- YGaN2 (P-4m2), at 2.5 GPa: rSCAN volume 14 A^3/atom
- InAl$_{2}$AsSb$_{2}$ (I-4m2, tetragonal): PBEsol volume 29 A^3/atom
- ordered Hf$_{0.5}$Ti$_{0.25}$Zr$_{0.25}$N (I-4m2, tetragonal): r2SCAN volume 11 A^3/atom
- hcp Sc, at 6 gigapascals: PET-OMAD-S (machine-learned potential) volume 21 A^3/atom; vs lab value: Sc (P63/mmc) at ambient pressure: volume 24.81 Å³/atom (diffraction)
- α-ThSi2-type LaSi$_{2}$: PET-OMAD-S (machine-learned potential) volume 21 A^3/atom
- CaCuO$_{2}$ (P4/mmm, tetragonal), at 5 gigapascals: PET-OMAD-S (machine-learned potential) volume 11 A^3/atom
- CdPb$_{2}$S$_{2}$Se (I4/mmm, tetragonal): PBE volume 26 A^3/atom
- wurtzite ZnTe (P6$_{3}$mc, hexagonal): LDA volume 27 A^3/atom; vs lab value: volume 27.59 Å³/atom (diffraction)
- cubic BAs (F-43m, cubic), under uniaxial strain of -0.75% in the [110] direction: PBEsol volume 14 A^3/atom; vs lab value: unstrained BAs (F-43m): volume 13.63 Å³/atom (diffraction)
- Ga$_{2}$InN$_{3}$ (P3m1, trigonal): PBEsol volume 13 A^3/atom
- B2 BePd: PBEsol volume 11 A^3/atom; vs lab value: volume 11.13 Å³/atom (diffraction)
- AgIn (P-3m1, trigonal): r2SCAN volume 21 A^3/atom
- MgGeN$_{2}$ (P3m1, trigonal), +0.8% (0001) biaxial strain: PBEsol volume 12 A^3/atom
- C (Fd-3m, cubic), under uniaxial strain of -0.8% in the [001] direction: PBEsol volume 6 A^3/atom; vs lab value: unstrained C (Fd-3m): volume 5.67 Å³/atom (diffraction)
- AlBP2 (R3m), +1.6% uniaxial strain along [0001]: PBEsol volume 16 A^3/atom
- akimotoite (MgSiO$_{3}$) (R-3, rhombohedral), at 12 gigapascals: PBEsol volume 8 A^3/atom; vs lab value: MgSiO3 (R-3) at ambient pressure: volume 8.75 Å³/atom (diffraction)
- rhombohedral Bi: LDA volume 34 A^3/atom; vs lab value: volume 35.38 Å³/atom (diffraction)
- Sc$_{3}$BTl (Pm-3m, cubic): LAK volume 21 A^3/atom; vs lab value: volume 18.47 Å³/atom (diffraction)
- GaBPSb (P3m1): PBEsol volume 19 A^3/atom
- rhombohedral Al4C3 (R-3m), +0.75% uniaxial strain along [0001]: LDA volume 11 A^3/atom; vs lab value: unstrained Al4C3 (R-3m): volume 11.42 Å³/atom (diffraction)
- In2PSb (P3m1): PBEsol volume 30 A^3/atom
- Al (Fm-3m, cubic), at 10 gigapascals: EAM (force field) volume 15 A^3/atom; vs lab value: Al (Fm-3m) at ambient pressure: volume 16.41 Å³/atom (diffraction)
- cubic AlAs, at 4 gigapascals: LDA volume 22 A^3/atom; vs lab value: AlAs (F-43m) at ambient pressure: volume 22.67 Å³/atom (diffraction)
- NbW$_{7}$ (Im-3m, cubic): rVV10 volume 17 A^3/atom